rev-vdW-DF2 run on α-Ta5Si3 (I4/mcm) finished: atomic volume = 15.8 Å³ per atom; vs experiment: volume 15.44 Å³/atom (diffraction)
revPBE run on Zn4Si2O7(OH)2·H2O (Imm2) finished: formation enthalpy = -1.61 eV per atom; vs experiment: formation enthalpy -3865 kJ/mol for Zn4Si2H4O10 (298.15 K, melt solution calorimetry)
HSE06+D3 run on orthorhombic yttrium orthoferrite (Pnma) (remark: without LO-TO splitting) finished: highest Γ-point phonon frequency = 686 cm^-1
revPBE+D3 run on CrB-type ZrPt finished: lattice constant a = 3.349 Å, lattice constant b = 10.273 Å, unit-cell parameter c = 4.289 Å
BLYP run on colquiriite-type LiSAF finished: G_iso = 29.2 GPa, E_iso = 74.8 GPa, isotropic Poisson's ratio = 0.279, C11 = 93.0 GPa, C12 = 33.4 GPa, C13 = 40.2 GPa; vs experiment: Young's modulus 109 GPa (trigonal, 300 K)
r²SCAN with independent particles and G0W0's gap run on KF (potassium fluoride) (Fm-3m), structure from r2SCAN relaxation finished: electronic dielectric constant = 1.83; vs experiment: electronic permittivity 1.85
HSE06+D3 run on rock salt lanthanum monoselenide (Fm-3m) finished: formation enthalpy = -2.30 eV per atom; vs experiment: formation enthalpy -398.5 kJ/mol (298.15 K, derived from measured atomisation enthalpy, Knudsen effusion mass spectrometry)
rev-vdW-DF2 run on RuSe2 (Pa-3) finished: formation enthalpy = -0.44 eV per atom; vs experiment: formation enthalpy -38.6 kcal/mol (298 K)
MS2 run on Zr3Al (Pm-3m) finished: G_iso = 58.5 GPa, E_iso = 148 GPa, isotropic Poisson's ratio = 0.262, C11 = 154 GPa, C12 = 78.4 GPa, C13 = 78.4 GPa; vs experiment: Young's modulus 135 GPa (L1_2)
BEEF-vdW run on ThOS (P4/nmm) finished: atomic volume = 18.1 Å³ per atom; vs experiment: volume 17.66 Å³/atom (diffraction)
BEEF-vdW run on hcp holmium (P63/mmc) (remark: 4f moments left out) finished: Ho spin moment = 0.00 Bohr magnetons; vs experiment: ordered moment 9.5 μB (hexagonal, for Ho, neutron diffraction)
r²SCANh run on NaYTe4O10 (P42/nbc) finished: atomic volume = 16.8 Å³ per atom; vs experiment: volume 16.82 Å³/atom (298 K, diffraction)
vdW-DF3-opt2 run on chalcopyrite cadmium germanium phosphide finished: formation enthalpy = -0.09 eV per atom; vs experiment: formation enthalpy -97.2 kJ/mol
optB88-vdW run on TaCl3 (tantalum trichloride) (C2/m) finished: atomic volume = 23.2 Å³ per atom; vs experiment: TaCl3 (Fd-3m): volume 41.17 Å³/atom (diffraction)
r²SCAN+rVV10 run on SrMg3SiN4 (I41/a) finished: crystal cohesive energy = 4.72 eV per atom
r²SCAN+D4 run on AgAsSe2 (R-3m) finished: formation enthalpy = -0.10 eV per atom; vs experiment: AgAsSe2 (phase not stated): formation enthalpy -54.4 kJ/mol (298 K, EMF)
r²SCAN+rVV10 run on LiAl(PO4)(OH) (P-1) finished: formation enthalpy = -2.60 eV per atom
r2SCAN meta-GGA run on LiCrGe2O6 pyroxene finished: bulk elastic modulus = 107 GPa
vdW-DF2 run on Cr2AlC MAX phase (P63/mmc) finished: Cr spin moment = 0.72 Bohr magnetons, C spin moment = 0.03 Bohr magnetons
r²SCAN+U, with HSE06's ε∞ run on BaFeF4 (Cmc21) finished: static dielectric constant ε0 = 10.4
r2SCAN meta-GGA run on B2 YAu (Pm-3m) finished: formation enthalpy = -0.92 eV per atom
r2SCAN meta-GGA run on L21 Ni2HfGa finished: lattice constant a = 6.024 Å; vs experiment: a = 6.045 Å (diffraction)
BEEF-vdW run on NaCl-type ytterbium monosulfide finished: atomic volume = 22.8 Å³ per atom; vs experiment: volume 22.87 Å³/atom (diffraction)
optB86b-vdW run on Ni3Sn4 (C2/m) finished: formation enthalpy = -0.24 eV per atom; vs experiment: formation enthalpy -168 kJ/mol, or -0.249 eV per atom